First-principles data

spinel manganous ferrite (space group Fd-3m), geometry optimized at the r²SCAN+U level by G₀W₀@r²SCAN+U with spin-orbit coupling → calculated band gap 1.82 eV [experimental value: MnFe2O4 (Fd-3m): band gap 1.5 eV (nanostructure, 6 nm, diffuse reflectance)]
B1 thorium(IV) carbide by DFT-HSE06 → unit-cell parameter a 5.353 Å [experimental value: a = 5.325 Å (NaCl type)]
tetragonal silver indium disulfide by r²SCAN0 → enthalpy of formation -0.67 eV atom⁻¹
OsGe2 (space group C2/m) by r²SCAN+D3 → atomic volume 15.5 Å³/atom
NH4Cl (space group P-43m) by DFT-PBEsol → single-crystal elastic constant C33 48.4 GPa, single-crystal elastic constant C44 14.5 GPa, single-crystal elastic constant C66 14.5 GPa
rock-salt KBr (space group Fm-3m) by vdW-DF-cx → calculated band gap 4.50 eV [experimental value: band gap 7.4 eV]
powellite (calcium molybdenum oxide) by HSEsol → unit-cell parameter a 5.183 Å, c-axis length 11.260 Å [experimental value: a = 5.226, c = 11.43 Å (scheelite, 298 K, X-ray diffraction)]
spinel manganese thiochromite by PBE0 → atomic volume 18.7 Å³/atom [experimental value: volume 18.45 Å³/atom (diffraction)]
CuSiO3·H2O dioptase by DFT-r2SCAN → Cu spin moment 0.70 Bohr magnetons
lithium calcium hexafluoroaluminate (space group P-31c) by DFT (LDA) → unit-cell parameter a 4.900 Å, c-axis length 9.482 Å [experimental value: a = 5.02, c = 9.67 Å (colquiriite)]
hexagonal perovskite Ba5Nb4O15 by rev-vdW-DF2 → enthalpy of formation -3.14 eV atom⁻¹
A15 V3Ga (space group Pm-3n) by revPBE → V spin moment 0.24 Bohr magnetons
alpha-aluminium by AM05 → bulk modulus B0 87 GPa [experimental value: bulk modulus 76 GPa (polycrystal, average value)]
Ni2NbSn (space group Fm-3m) by r²SCAN+rVV10 → atomisation energy per atom 5.24 eV atom⁻¹
Ba2YInSe5 (space group Cmc2_1) by DFT-HSE06 → atomic volume 30.2 Å³/atom [experimental value: volume 29.37 Å³/atom (153 K, diffraction)]
Pd(IO3)2 (space group Pbca), on the r2SCAN+rVV10 structure by r²SCAN0 → calculated minimum direct energy gap 4.08 eV